Benchmark for weberite Pb2Sb2O7 (Ima2)

Volume. Calculations give 14.11 Å³/atom with PBEsol, 14.1 Å³/atom with HSE06, 13.99 Å³/atom with r2SCANh and 14.11 Å³/atom with r²SCAN. In the lab it is 13.93 Å³/atom (diffraction).